According to r2SCAN meta-GGA, PtAl₂SnO₆ (R3) has an atomic volume of 10 Å^3/atom.

According to r2SCAN meta-GGA, ZrNi₂In₅ (I4/mmm) (+1.5% biaxial strain in the (001) plane) has an atomic volume of 19 Å^3/atom.

At the r2SCAN meta-GGA level, Mg₂RuCu (P4/mmm) (+2% biaxial strain in the (110) plane) shows an atomic volume of 15 Å^3/atom.

At the MACE-MPA-0 (machine-learned potential) level, GdLa₃O (P4/mmm) shows an atomic volume of 28 Å^3/atom.

According to r2SCAN meta-GGA, Cs₂CAs₂ (I4/mmm) has an atomic volume of 52 Å^3/atom.

According to PET-OMat-S (machine-learned potential), Fe₃Cu₄ (R3) (+1.5% biaxial strain in the (10-10) plane) has an atomic volume of 12 Å^3/atom.

According to mBEEF, Nb4Al3 (P6/mmm) has an atomic volume of 16 Å^3/atom.

At the DFT (PBEsol) level, In₂Ga₅P₇ (R3m) (+3% uniaxial strain along [0001]) shows an atomic volume of 22 Å^3/atom.

According to rev-vdW-DF2, InAlS2Se (Cmc21) has an atomic volume of 24 Å^3/atom.

According to rev-vdW-DF2, GeGa4Se7 (P-3m1) has an atomic volume of 22 Å^3/atom.

At the HISS level, W3Au (Pm-3n) (+0.8% uniaxial strain along [111]) shows an atomic volume of 16 Å^3/atom.

Measurements on Fe3Ge (P63/mmc) find a volume of 12.21 Å³/atom (diffraction). According to CHGNet 0.3.0 (machine-learned potential), epsilon-Fe₃Ge has an atomic volume of 12 Å^3/atom.

At the r2SCAN meta-GGA level, MoIrRu₃Ni₃ (P-4m2) shows an atomic volume of 13 Å^3/atom.

According to DFT-LDA, NaLiVF6 (P312) has an atomic volume of 11 Å^3/atom.

According to DFT (PBEsol), MgCdHg₄Se₂Te₄ (C2) (remark: doubtful: it relaxed to a cell whose proportions differ from the given one's by over 8%) has an atomic volume of 28 Å^3/atom.

Experiment gives Li2BaSiO4 (P63cm) a volume of 12.55 Å³/atom (298 K, diffraction). At the r2SCAN meta-GGA level, Li2BaSiO4 (I-42m) shows an atomic volume of 12 Å^3/atom.

According to r2SCAN meta-GGA, Na₃SeO₄F (I4/mcm) has an atomic volume of 13 Å^3/atom.

According to HSE06 hybrid DFT, LaYFe₂CSi₂ (Cm) has an atomic volume of 16 Å^3/atom.

Experiment gives Cu2CdSnSe4 (I-42m) a volume of 24.26 Å³/atom (diffraction). At the r2SCAN meta-GGA level, Cu2CdSnSe4 (C2) shows an atomic volume of 25 Å^3/atom.

According to HSE06 hybrid DFT, CsRbPdSe2 (C2/m) (C2/m order with 71% unlike pairs) has an atomic volume of 31 Å^3/atom.

According to r2SCAN meta-GGA, TaCoPtAl (F-43m) has an atomic volume of 15 Å^3/atom.

At the r2SCAN meta-GGA level, LiLu₂NbO₆ (P2₁/c) (-1.6% biaxial strain in the (010) plane) shows an atomic volume of 11 Å^3/atom.

At the r2SCAN meta-GGA level, CsRbAgP (P2₁/m) shows an atomic volume of 33 Å^3/atom.

According to rVV10, C₃H₁₂TlN (R3m) (at 3 GPa) has an atomic volume of 9 Å^3/atom.